PtCo₂NiSi₈ [C2/m]
functional: GFN1-xTB (tight binding)
remark: without LO-TO splitting
highest-frequency Γ mode without LO–TO splitting: 377 cm^-1

willemite-II Si₃N₄ [I4̄3d]
functional: r2SCAN
remark: without LO-TO splitting
highest-frequency Γ mode without LO–TO splitting: 943 cm^-1
experimental value: Si3N4 (P63/m): highest zone-centre phonon 1047 cm⁻¹ (Raman)

TbCo₂Ni₃ [Cmmm]
functional: PET-OMat-S (machine-learned potential)
average volume per atom: 13.6 Å^3/atom

MgCuSbBr [P4/mmm]
functional: PET-OMat-S (machine-learned potential)
C11: 46.12 GPa
C12: 50.98 GPa
C13: 23.58 GPa
C33: 142.5 GPa
C44: 15.11 GPa

La₂O₃ [P6/mmm]
functional: PBEsol
remark: without LO-TO splitting
highest-frequency Γ mode without LO–TO splitting: 568 cm^-1
experimental value: La2O3 (P-3m1): highest zone-centre phonon 408 cm⁻¹ (single crystal, Raman spectroscopy)

RbRu₂O₆ [Fd3̄m]
functional: PBEsol
remark: doubtful
ΔE_f: -1.19 eV atom⁻¹

B₂NSb [P6̄m2]
functional: LDA
average volume per atom: 14.9 Å^3/atom

TaWTi₆C₈ [P2/m], -0.75% strain applied along the [010] axis
functional: MACE-MPA-0 (machine-learned potential)
average volume per atom: 10.3 Å^3/atom

ilmenite-type MgSiO₃
functional: PBE
static k value: 10.0
experimental value: MgSiO3 (phase not stated): static permittivity 6 (ceramic, at 1 MHz)

Ti₂AgIn [P4mm]
functional: PBEsol
density of electronic states g(E) within roughly 0.2 eV on either side of the Fermi level: 1.030 states/eV per atom
Fermi-surface average of v_F: 2.507 10⁵ m/s

AgFeSbO₄ [P4₃22]
functional: r2SCAN
net magnetic moment μ: 0.00 μ_B/atom

orthorhombic CsPbBr₃, biaxial ε_∥ = -2.4%, (001) plane
functional: PBE0
calculated bandgap: 4.51 eV

AgCu₄Al₅ [C2/m]
functional: PET-OMat-S (machine-learned potential)
ΔE_f: -0.17 eV atom⁻¹

alpha-SnSe [Pnma]
functional: rev-vdW-DF2
average volume per atom: 27.4 Å^3/atom
experimental value: SnSe (Fm-3m): volume 27.27 Å³/atom (diffraction)

Li₂AuCl₃ [P3̄m1]
functional: PBE
remark: doubtful: it includes the strain energy of another functional's geometry
ΔE_f: -1.14 eV atom⁻¹

VNbS₄ [P6̄m2], biaxial ε_∥ = -1.2%, (0001) plane
functional: vdW-DF-cx
net magnetic moment μ: 0.15 μ_B/atom